Simulation summary

With r2SCAN, we obtain for CaYAlO4 (CALYO) (space group Cmcm, #63) an E_f of -3.49 eV/atom.

With r2SCAN, we obtain for Li4Mg2AlSi (space group R-3m, #166) an E_f of -0.15 eV/atom.

With r2SCAN, we obtain for NbN (niobium nitride) (space group P-62m, #189) an E_f of -1.34 eV/atom. In the lab, NbN (phase not stated) shows a formation enthalpy of -59 kcal/mol (298 K).

Calculations on AuOCl (space group P21/c) with r2SCAN+rVV10 yield an E_f of -0.27 eV/atom.

With PBEsol, we obtain for Zr2CuZn (space group Fm-3m, #225) an E_f of -0.19 eV/atom.

With r2SCAN, we obtain for Sn4Po3Te (space group Pm-3m, #221) an E_f of -0.16 eV/atom.

With r2SCAN, we obtain for RbNa3Mg4F12 (space group R32, #155) an E_f of -3.49 eV/atom.

With PBE, we obtain for Mg6Pd (space group I4/mmm, #139) an E_f of -0.21 eV/atom. When Mg6Pd (Mg6Pd intermetallic, F-43m) is measured, the formation enthalpy is -196 kJ/mol (298 K, solution calorimetry in liquid Al).